First-principles data

Crystal	Symmetry	System	experiment	Functional	Result
trigonal Mo1 Re1 S8 Ti2	P3m1	-	-	PBE+D3(BJ)	lattice parameter along the a axis 3.235 Å; lattice parameter c 23.41 Å; crystallographic density D_x 4.965 g/cm3; average nearest-neighbor distance 2.405 Å
CaCr3Ni4O12	Im-3	-	-	PBE+U	lattice parameter along the a axis 7.363 Å
chalcostibite CuSbS₂	-	biaxially strained by +0.8% in the (001) plane	CuSbS2 (Pnma): a = 6.016, b = 3.797, c = 14.499 Å (diffraction, on the paper's own axes); unstrained CuSbS2 (chalcostibite, Pnma): density = 4.95 g/cm³	GGA-PBE	lattice parameter along the a axis 6.183 Å; lattice constant b 3.864 Å; lattice parameter c 14.39 Å; crystallographic density D_x 4.819 g/cm3; average nearest-neighbor distance 2.358 Å; minimum first-shell distance around S 2.304 Å
orthorhombic B2 Mn1 Mo1 W1	Cmmm	biaxially strained by -2.25% in the (001) plane	-	GGA-PBEsol	lattice parameter along the a axis 7.931 Å; lattice constant b 7.946 Å; lattice parameter c 3.213 Å; crystallographic density D_x 11.69 g/cm3; average nearest-neighbor distance 2.103 Å; minimum first-shell distance around Mo 2.296 Å
hexagonal As1 Fe6 Sn1	P6̄m2	biaxially strained by -1% in the (0001) plane	-	GGA-PBE	lattice parameter along the a axis 5.293 Å; lattice parameter c 4.321 Å; crystallographic density D_x 8.374 g/cm3; average nearest-neighbor distance 2.529 Å; minimum first-shell distance around Fe 2.445 Å; d_max from Fe to its first coordination shell 2.848 Å
Bi3SbTe6	R3m	-2% biaxial strain in the (0001) plane	-	PBE+D3(BJ)	lattice parameter along the a axis 4.266 Å; lattice parameter c 61.70 Å; crystallographic density D_x 7.757 g/cm3; average nearest-neighbor distance 3.065 Å; minimum first-shell distance around Bi 3.047 Å; d_max from Bi to its first coordination shell 3.223 Å
HfZr2NbO8	Pmm2	-	-	GGA-PBEsol	lattice parameter along the a axis 3.564 Å; lattice constant b 3.564 Å; lattice parameter c 10.21 Å; crystallographic density D_x 7.446 g/cm3; average nearest-neighbor distance 2.062 Å
In7AlP2As6	Pm	at 4 GPa	-	GGA-PBE	lattice parameter along the a axis 8.412 Å; lattice constant b 4.201 Å; lattice parameter c 11.85 Å; crystallographic density D_x 5.321 g/cm3; average nearest-neighbor distance 2.533 Å; minimum first-shell distance around In 2.524 Å